Computed values

cubic NiFe (space group Pm-3m) / r2SCAN meta-GGA / net moment 1.92 μB/atom; vs experiment: Fe0.5Ni0.5 (alloy, Fm-3m): saturation moment per atom 1.69 μB (experimental value quoted from Swartzendruber et al.)
tetragonal K2MgH4 (space group I4/mmm) / PBE0@PBE / calculated smallest direct gap 5.689 eV